crystal, space group, functional, remark, result, measured
SiO2, C2/m, r2SCAN, -, G_VRH 164.6 GPa; Young's modulus (Voigt–Reuss–Hill average) 406.8 GPa; Hill-averaged Poisson ratio 0.236; polycrystalline longitudinal sound velocity 10.81 km s⁻¹; transverse wave speed cT in a polycrystalline solid 6.356 km s⁻¹; elastic Debye temperature θD 1042 K, "SiO2 (P3121): shear modulus = 44.3 GPa (295 K, Voigt-Reuss-Hill average of measured elastic constants); SiO2 (amorphous): Poisson's ratio = 0.17, transverse speed of sound = 3.76 km/s; SiO2 (amorphous, fused silica): Young's modulus = 72 GPa (fibre); SiO2 (quartz, P3121): longitudinal speed of sound = 5.74 km/s (303 K), Debye temperature = 570 K (298 K, from elastic constants, from room-temperature elastic constants)"
tetragonal CuAuNi2, "I-4m2, no. 119", MACE-MPA-0 (machine-learned potential), -, G_VRH 55.56 GPa; Young's modulus (Voigt–Reuss–Hill average) 148.8 GPa; elastic stiffness c11 188.4 GPa; elastic stiffness c12 136.4 GPa; elastic stiffness c13 133.4 GPa; elastic stiffness c33 204.5 GPa, -
orthorhombic Zn2CdTe3, "Imm2, no. 44", bond-order (force field), -, G_VRH 21.08 GPa; Young's modulus (Voigt–Reuss–Hill average) 55.30 GPa; Hill-averaged Poisson ratio 0.311; polycrystalline longitudinal sound velocity 3.616 km s⁻¹; transverse wave speed cT in a polycrystalline solid 1.892 km s⁻¹; elastic Debye temperature θD 204.1 K, -
PbCdI4, C2/m, rVV10, -, G_VRH 7.82 GPa; Young's modulus (Voigt–Reuss–Hill average) 20.52 GPa; Hill-averaged Poisson ratio 0.311, -
orthorhombic YAcSr2O4I2, "Amm2, no. 38", PBEsol, -, G_VRH 14.56 GPa; Young's modulus (Voigt–Reuss–Hill average) 38.84 GPa; largest normal-mode wavenumber at the simulation cell's Brillouin-zone center 594.5 1/cm; Hill-averaged Poisson ratio 0.334; polycrystalline longitudinal sound velocity 3.200 km s⁻¹; transverse wave speed cT in a polycrystalline solid 1.597 km s⁻¹, -
tetragonal Al2TeSe4, "I4/m, no. 87", PBEsol+D3(BJ), -, G_VRH 28.21 GPa; Young's modulus (Voigt–Reuss–Hill average) 67.37 GPa; elastic stiffness c11 76.36 GPa; elastic stiffness c12 9.00 GPa; elastic stiffness c13 14.90 GPa; elastic stiffness c33 104.9 GPa, -
cubic IrNaK2H6, "Fm-3m, no. 225", SevenNet-l3i5 (machine-learned potential), -, G_VRH 17.10 GPa; Young's modulus (Voigt–Reuss–Hill average) 44.04 GPa; elastic stiffness c11 57.36 GPa; elastic stiffness c12 23.20 GPa; elastic stiffness c44 17.11 GPa; Hill-averaged Poisson ratio 0.288, -
Ba2MgSn6, P-3m1, MACE-MPA-0 (machine-learned potential), -, G_VRH 16.39 GPa; Young's modulus (Voigt–Reuss–Hill average) 42.72 GPa; elastic stiffness c11 60.76 GPa; elastic stiffness c12 29.29 GPa; elastic stiffness c13 21.28 GPa; elastic stiffness c33 61.53 GPa, -
rhombohedral Co3Mn, "R-3m, no. 166", MACE-MPA-0 (machine-learned potential), -, G_VRH 74.83 GPa; Young's modulus (Voigt–Reuss–Hill average) 187.0 GPa; elastic stiffness c11 234.7 GPa; elastic stiffness c12 93.88 GPa; elastic stiffness c13 43.12 GPa; elastic stiffness c33 290.2 GPa, -
Mo2WAl, P4/mmm, MACE-MPA-0 (machine-learned potential), -, G_VRH 74.98 GPa; Young's modulus (Voigt–Reuss–Hill average) 201.7 GPa; elastic stiffness c11 340.3 GPa; elastic stiffness c12 189.9 GPa; elastic stiffness c13 167.3 GPa; elastic stiffness c33 253.5 GPa, -
hexagonal Zr6GeBi2, "P-62m, no. 189", PET-OMat-S (machine-learned potential), -, G_VRH 45.36 GPa; Young's modulus (Voigt–Reuss–Hill average) 118.2 GPa; elastic stiffness c11 168.3 GPa; elastic stiffness c12 77.01 GPa; elastic stiffness c13 74.30 GPa; elastic stiffness c33 124.5 GPa, -
monoclinic InLaCa2S4, "P2/m, no. 10", MACE-MPA-0+D3(BJ) (machine-learned potential), -, G_VRH 25.35 GPa; Young's modulus (Voigt–Reuss–Hill average) 62.69 GPa; largest normal-mode wavenumber at the simulation cell's Brillouin-zone center 247.9 1/cm; Hill-averaged Poisson ratio 0.236; polycrystalline longitudinal sound velocity 4.325 km s⁻¹; transverse wave speed cT in a polycrystalline solid 2.541 km s⁻¹, -
trigonal Ga2NbZr3C2, "P3m1, no. 156", PET-OMAD-S (machine-learned potential), -, G_VRH 84.01 GPa; Young's modulus (Voigt–Reuss–Hill average) 207.9 GPa; elastic stiffness c11 241.5 GPa; elastic stiffness c12 74.42 GPa; elastic stiffness c13 85.15 GPa; elastic stiffness c33 216.2 GPa, -
monoclinic Cu2C2N2SeS, "Cm, no. 8", PET-OMAD-S (machine-learned potential), -, G_VRH 15.92 GPa; Young's modulus (Voigt–Reuss–Hill average) 43.10 GPa; largest normal-mode wavenumber at the simulation cell's Brillouin-zone center 2177 1/cm; ΔH_mix relative to CuCNS (P63mc) and CuCNSe (P63mc) 1.230 meV atom⁻¹; Hill-averaged Poisson ratio 0.353; polycrystalline longitudinal sound velocity 4.554 km s⁻¹, -
tetragonal PtFeHf2Sb2, "I-42d, no. 122", PET-OMat-S (machine-learned potential), -, G_VRH 69.77 GPa; Young's modulus (Voigt–Reuss–Hill average) 179.1 GPa; elastic stiffness c11 231.8 GPa; elastic stiffness c12 95.18 GPa; elastic stiffness c13 87.03 GPa; elastic stiffness c33 240.4 GPa, -
tetragonal In2Mn2Nb3Ta, "I4/mmm, no. 139", MACE-MPA-0 (machine-learned potential), -, G_VRH 32.15 GPa; Young's modulus (Voigt–Reuss–Hill average) 88.96 GPa; largest normal-mode wavenumber at the simulation cell's Brillouin-zone center 254.8 1/cm; ΔH_mix relative to Nb2MnIn (P4/mmm) and Ta2MnIn (P4/mmm) -0.840 meV atom⁻¹; Hill-averaged Poisson ratio 0.384; polycrystalline longitudinal sound velocity 4.216 km s⁻¹, -
hexagonal Al6Au3Sr2, "P-62m, no. 189", PET-OMAD-S (machine-learned potential), -, G_VRH 29.55 GPa; Young's modulus (Voigt–Reuss–Hill average) 77.69 GPa; elastic stiffness c11 114.4 GPa; elastic stiffness c12 52.60 GPa; elastic stiffness c13 53.76 GPa; elastic stiffness c33 86.03 GPa, -
KIrTeSe, C2/m, MACE-MPA-0 (machine-learned potential), -, G_VRH 22.85 GPa; Young's modulus (Voigt–Reuss–Hill average) 58.95 GPa; largest normal-mode wavenumber at the simulation cell's Brillouin-zone center 187.7 1/cm; ΔH_mix relative to KIrTe2 (R-3m) and KIrSe2 (R-3m) 27.36 meV atom⁻¹; Hill-averaged Poisson ratio 0.290; polycrystalline longitudinal sound velocity 3.322 km s⁻¹, -
tetragonal RaLi2SiS4, "I-42m, no. 121", PET-MAD-S 1.6 (machine-learned potential), -, G_VRH 15.72 GPa; Young's modulus (Voigt–Reuss–Hill average) 42.18 GPa; elastic stiffness c11 66.68 GPa; elastic stiffness c12 35.80 GPa; elastic stiffness c13 33.21 GPa; elastic stiffness c33 63.06 GPa, -
monoclinic AgAu2Pd6, "C2/m, no. 12", EAM (force field), -, G_VRH 40.28 GPa; Young's modulus (Voigt–Reuss–Hill average) 112.2 GPa; Hill-averaged Poisson ratio 0.392; polycrystalline longitudinal sound velocity 4.082 km s⁻¹; transverse wave speed cT in a polycrystalline solid 1.718 km s⁻¹; elastic Debye temperature θD 232.4 K, -
orthorhombic SnHfO4, "Cmmm, no. 65", HISS, -, G_VRH 112.9 GPa; Young's modulus (Voigt–Reuss–Hill average) 292.2 GPa; Hill-averaged Poisson ratio 0.294; polycrystalline longitudinal sound velocity 6.856 km s⁻¹; transverse wave speed cT in a polycrystalline solid 3.705 km s⁻¹; elastic Debye temperature θD 535.5 K, -
rhombohedral Sn2AuNi2Sb2, "R-3m, no. 166", SevenNet-0 (machine-learned potential), -, G_VRH 14.47 GPa; Young's modulus (Voigt–Reuss–Hill average) 41.00 GPa; elastic stiffness c11 109.7 GPa; elastic stiffness c12 73.07 GPa; elastic stiffness c13 70.51 GPa; elastic stiffness c33 96.10 GPa, -
SrAg2S2, P-3m1, PET-MAD-S 1.6 (machine-learned potential), -, G_VRH 21.71 GPa; Young's modulus (Voigt–Reuss–Hill average) 57.72 GPa; elastic stiffness c11 91.53 GPa; elastic stiffness c12 41.26 GPa; elastic stiffness c13 39.65 GPa; elastic stiffness c33 83.62 GPa, -
trigonal GaInMn2La6S14, "P3, no. 143", PBEsol, not the ground state, G_VRH 26.81 GPa; Young's modulus (Voigt–Reuss–Hill average) 69.43 GPa; largest normal-mode wavenumber at the simulation cell's Brillouin-zone center 365.9 1/cm; maximum local spin moment 4.180 Bohr magnetons; ΔH_mix relative to La3MnGaS7 (P63) and La3MnInS7 (P63) 1.307 meV atom⁻¹; Hill-averaged Poisson ratio 0.295, -